Simulation summary

* M-fergusonite DyO$_4$Ta: DFT (r2SCAN) volume 12.2 Å³/atom [measured: DyO4Ta (P2/c): volume 12.36 Å³/atom (diffraction)]
* orthorhombic AlFe$_2$Sc$_6$ (space group No. 71): DFT (r2SCAN) shear modulus 36 GPa, Young's modulus 93 GPa
* monoclinic AsSe$_2$ (space group No. 5): hybrid DFT (HSE06) calculated least direct gap 1.87 eV
* CaAuGa (space group Pnma): DFT (r2SCAN) shear modulus 30 GPa, Young's modulus 79 GPa